Simulation summary

We ran DFT-PBEsol on rhombohedral ordered Cd$_{0.5}$Zn$_{0.5}$SnO$_3$ in R3, no. 146 (-0.75% biaxial strain in the (10-10) plane) and found that its ΔE vs. the undeformed cell is 1.113 meV per atom and its average in-plane stress (tensile positive) is -1.649 GPa.
When hexagonal TaPt$_3$S$_6$Te$_2$ in P-6m2, no. 187 is calculated with PBE+D3(BJ), the ΔE$_f$ is -0.24 eV atom⁻¹.
When NaLiV2O4 in P-3m1 (on the lattice of NaLiNb2O4) is calculated with DFT-PBE, the bulk elastic modulus is 80 GPa.
When tetragonal HfSnO$_4$ in P-4m2, no. 115 is calculated with vdW-DF-C09, the calculated energy gap is 1.80 eV.
When cubic Sn in Ia-3, no. 206 is calculated with DFT-PBE, the mean density of states in a window of roughly ±0.2 eV centred on E$_F$ is 0.269 states/eV per atom.
Experiment gives unstrained WP2 (Cmc21) a volume of 14.64 Å³/atom (diffraction). When β-WP$_2$ (-2.4% uniaxial strain along [100]) is calculated with PET-OMAD-S (machine-learned potential), the mean atomic volume is 14.4 A^3/atom.
We ran DFT-r2SCAN on Mo4SeTe7 in Pm (remark: doubtful: it includes the strain energy of another functional's geometry) and found that its ΔE$_f$ is -0.36 eV atom⁻¹.
We ran DFT-PBEsol on trigonal LiPtGaCl$_6$ in P-31c, no. 163 and found that its mean atomic volume is 19.7 A^3/atom.
We ran DFT-r2SCAN on monoclinic ordered ZnSi$_{0.5}$Ge$_{0.5}$P$_2$ in Pc, no. 7 and found that its mean atomic volume is 19.4 A^3/atom.
We ran DFT-PBEsol on InCo3BiS2 in R-3m (-3% biaxial strain in the (0001) plane) and found that its out-of-plane strain ε$_⊥$ for the (0001) orientation is 1.864 %.
We ran EAM (force field) on cubic Cu$_7$Ni in Fm-3m, no. 225 (-2.4% biaxial strain in the (001) plane) and found that its ΔE vs. the undeformed cell is 6.761 meV per atom and its average in-plane stress (tensile positive) is -4.121 GPa.
We ran DFT-PBE on cubic Cu$_2$AuIn in F-43m, no. 216 (at 4 GPa) and found that its mean density of states in a window of roughly ±0.2 eV centred on E$_F$ is 0.258 states/eV per atom and its mean Fermi velocity ⟨v$_F$⟩ is 12.97 10⁵ m/s.
We ran DFT-r2SCAN on orthorhombic TiSi in Cmmm, no. 65 (at 7.5 GPa) and found that its mean atomic volume is 13.7 A^3/atom.
Experimentally, unstrained ZnO (wurtzite, P63mc) has a band gap of 3.37 eV. When ZnO (-1% uniaxial strain along [11-20]) is calculated with HSE06@PBE, the calculated energy gap is 2.43 eV.
We ran DFT-r2SCAN on hexagonal Pd$_6$Ge$_2$Si in P-6, no. 174 (+1.5% biaxial strain in the (0001) plane, other dimensions held) and found that its mean nearest-neighbour distance is 2.495 Å, its minimum distance from Pd to its nearest neighbors is 2.439 Å and its maximum first-shell Pd–neighbour separation r$_{max}$ is 3.031 Å.
We ran PET-MAD-S 1.6 (machine-learned potential) on tetragonal ordered Na$_{0.8}$Li$_{0.2}$Br in I4/mmm, no. 139 (+0.5% uniaxial strain along [001]) and found that its mean atomic volume is 25.4 A^3/atom.